Calculated properties

Within r²SCAN0, Sr8Zr7VO24 (P-1) is found to have a calculated E_gap of 4.4 eV.
Within r2SCAN meta-GGA, La23CoAl72 (P-6m2) (remark: the magnetic order is undecided) is found to have a maximum local moment m_max of 2.07 Bohr magnetons, a magnetisation μ_0M of 0.02 T and a modulus of the electron spin polarization P(E_F) of 10 %.
MnSi35C36 (P3m1) was studied in r2SCAN meta-GGA (remark: the magnetic order is undecided), where its maximum local moment m_max equals 2.67 Bohr magnetons, its magnetisation μ_0M equals 0.05 T, its modulus of the electron spin polarization P(E_F) equals 100 % and its ferromagnetic stabilization energy relative to the lowest competing magnetic order equals 0.0 meV per magnetic atom.
Within the study of adsorption in HSE06 (starting from r²SCAN's structures), Mo5B3 (102) (I4/mcm) is found to have a HSE06 adsorption energy of H of -1.128 eV.
Within r2SCAN meta-GGA, Na2Rh12Ge7 (P-6) is found to have a formation energy from the elements of -0.5 eV/atom.
SrRh3Sb2 (C2/m) was studied in r2SCAN meta-GGA, where its cell volume per atom equals 20 Å³ per atom.
AgAlTe2 (P-4m2) was studied in r2SCAN meta-GGA, where its cell volume per atom equals 31 Å³ per atom. Measurements on AgAlTe2 (I-42d) find a volume of 29.31 Å³/atom (diffraction).
Cd3Te2Se (Cc) was studied in DD-r²SCANH with spin-orbit coupling, where its calculated E_gap equals 1.6 eV.
ferrous pseudobrookite (FeTi2O5) was studied in HSE06 (on a learned potential's structures, which DFT didn't relax again where its forces were small, with any size correction from that potential's own relaxations, and in HSE06's lattice), where its HSE06 migration barrier of interstitial Cu along the lowest-energy path equals 0.942 eV.
LiCuAl2S4 (I-4) was studied in r2SCAN meta-GGA, where its net spin moment equals 0.0 μB per atom.
Within r2SCAN meta-GGA, MnFeB (C2/m) is found to have a bulk elastic modulus of 181 GPa.
Within r2SCAN meta-GGA, SrAgO2 (20-1) (C2/m) is found to have a surface formation energy of 0.8 J/m2.
W5SiB18 (P3m1) was studied in r2SCAN meta-GGA, where its formation energy from the elements equals -0.1 eV/atom.
Within r2SCAN meta-GGA, Y3Au2Ga3 (Cmcm) is found to have a cell volume per atom of 21 Å³ per atom.
Ho4In3 (R-3) was studied in r²SCAN+rVV10 (remark: 4f moments left out), where its maximum local moment m_max equals 0.36 Bohr magnetons, its magnetisation μ_0M equals 0.00 T, its modulus of the electron spin polarization P(E_F) equals 0.00 % and its ferromagnetic stabilization energy relative to the lowest competing magnetic order equals -27 meV per magnetic atom.
Zn8Se7S (110) (F-43m) was studied in band alignment in G0W0 (on r²SCAN's bands), where its G0W0 ionization potential equals 6.89 eV, its EA (G0W0) equals 4.09 eV, its height of the G0W0 conduction band minimum above the proton reduction level at pH 7 equals -0.07 eV, its G0W0 driving force for oxygen evolution at pH 7 equals 1.64 eV and its lesser of the water reduction and oxidation margins at pH 7 from G_0W_0 band edges of the most stable face equals -0.07 eV.
KAsSe2 (Cc) was studied in G0W0 from r²SCAN (with r²SCAN's spin-orbit coupling added), where its calculated min. direct gap (G0W0, incl. SOC) equals 2.87 eV and its calculated difference between the direct and fundamental band gaps (G0W0+SOC) equals 0.11 eV.
Within HSE06 hybrid DFT, Cu24Ti3IrMo4Se32 (Cm) is found to have a calculated E_gap of 0.0 eV.
Within r²SCAN+rVV10, Hf2Ga (I4/mcm) is found to have a bulk elastic modulus of 128 GPa.
Within r2SCAN meta-GGA, a dilute Sc dopant in Hf4C3N (R-3m) is found to have a solution energy of Sc of -2.31 eV, a heat of solution of scandium at its solubility limit of 0.25 eV and a relaxation volume of the Sc solute of -0.3 Å^3.
Ti5NbO12 (010) (C2/m) was studied in r2SCAN meta-GGA, where its r2SCAN-calculated adsorption energy E_ads for H2O equals -0.96 eV.
Within r²SCAN+rVV10, a N interstitial defect in MgCdZn2Se4 (I-42m) is found to have an interstitial nitrogen binding energy of -3.10 eV, a relaxation volume of one N interstitial of 9.6 Å^3 and a change in total magnetization of the cell upon insertion of one N atom of 1 Bohr magnetons.
Within r2SCAN meta-GGA, Ti16GaSi31 (C2) is found to have a calculated E_gap of 0.0 eV.
Within r2SCAN meta-GGA, ThNbC2 (R-3m) is found to have a bulk elastic modulus of 206 GPa.
Within r2SCAN meta-GGA, Ag2Ga2SeS3 (C2) is found to have a density ρ of 4.94 g/cm³, an energy above the convex hull of competing phases of 3 meV/atom and a cohesive energy E_c of 3.45 eV/atom.
Pb8Zr7VO24 (Pm-3m) was studied in r²SCANh, where its cell volume per atom equals 14 Å³ per atom.
Sc2Au2Tl (P4/mbm) was studied in r²SCAN+rVV10, where its density ρ equals 11.29 g/cm³, its energy above the convex hull of competing phases equals -25 meV/atom, its cohesive energy E_c equals 4.39 eV/atom and its electronic density of states at the Fermi level N(E_F) equals 0.43 per eV per atom.
Within r2SCAN meta-GGA, Y3Fe2Ga3O12 garnet is found to have a maximum local moment m_max of 3.97 Bohr magnetons, a magnetisation μ_0M of 0.00 T and a ferromagnetic stabilization energy relative to the lowest competing magnetic order of -15 meV per magnetic atom.
A neutral Ir vacancy in MnIr2 (Immm) (Ir-rich regime) was studied in r2SCAN meta-GGA, where its defect formation energy equals 1.7 eV.
Within r2SCAN meta-GGA, WNiP8 (0001) (P-31c) (remark: on (0001), with the saddle 0.69 eV below the gas) is found to have an activation barrier E_a for dissociative adsorption of H2S(g) calculated with the r2SCAN functional of 0.00 eV.
Within r2SCAN meta-GGA, Pb2VO2(SeO3)2Cl (P2_1) is found to have a self-trapped hole level depth of 1.47 eV, a self-trapping energy for holes of 0.63 eV and a STH level depth on oxygen of 0.00 eV.
Within DFT (PBEsol), the (11-21) surface of VGe2 (P6222) is found to have a surface formation energy of 1.5 J/m2.